Compound  Space group  Case  lab value  Theory  Remark  Result
rhombohedral SiCl₃  R3̄, no. 148  -  -  rev-vdW-DF2  -  cell volume per atom 28 A^3/atom
trigonal RbZnCoH₆  P312, no. 149  -  -  DFT-LDA  -  CBM effective mass 1.58 m₀
monoclinic Pb₃Te₂Br₂  C2/m, no. 12  +1.5% biaxial strain in the (001) plane, other dimensions held  -  HSE06 hybrid DFT  -  calculated bandgap energy 1.6 eV
A15 V₃Pd  -  -  volume 14.07 Å³/atom (diffraction)  GGA-PBEsol  -  cell volume per atom 13 A^3/atom
rhombohedral BaRa₂Ga₃Si₃H₃  R3, no. 146  on the lattice of BaRa2Al3Si3H3  -  PET-MAD-S 1.6 (machine-learned potential)  -  elastic stiffness coefficient c44 28.64 GPa; VRH Poisson's ratio 0.231; polycrystalline longitudinal sound velocity 3.801 km s⁻¹; isotropic aggregate VS 2.248 km s⁻¹; Debye temperature from elastic constants 262.4 K
Cd2N  Pbcn  -  -  HSE06 hybrid DFT  -  formation energy from the elements 0.7 eV per atom
monoclinic ZrVS₃Se  Pm, no. 6  -  -  DFT-LDA  -  density of electronic states g(E) within roughly 0.2 eV on either side of the Fermi level 0.578 states/eV per atom; spin polarization near the Fermi level 81.47 %; largest single-site spin moment (m_max) 0.972 μ_B
trigonal PbMn₂F₆  P3̄1m, no. 162  spins alternating (11-20) planes  -  r2SCAN meta-GGA  -  mass per unit volume 5.148 g/cm3; average nearest-neighbour interatomic distance 2.154 Å
cubic Tl₄MoS₄  P4̄3m, no. 215  -  -  AM05  -  density of electronic states g(E) within roughly 0.2 eV on either side of the Fermi level 0.616 states/eV per atom
tetragonal CuSnSb₂  I4̄2d, no. 122  -1.5% biaxial strain in the (001) plane  -  HSE06 hybrid DFT  -  density of electronic states g(E) within roughly 0.2 eV on either side of the Fermi level 0.440 states/eV per atom
tetragonal MoRh₄  I4/mmm, no. 139  -  -  HSE06 hybrid DFT  doubtful  density of electronic states g(E) within roughly 0.2 eV on either side of the Fermi level 0.630 states/eV per atom
Ni2AuCu6Sn3  Imm2  at 20 GPa  -  WC  -  density of electronic states g(E) within roughly 0.4 eV on either side of the Fermi level 0.369 states/eV per atom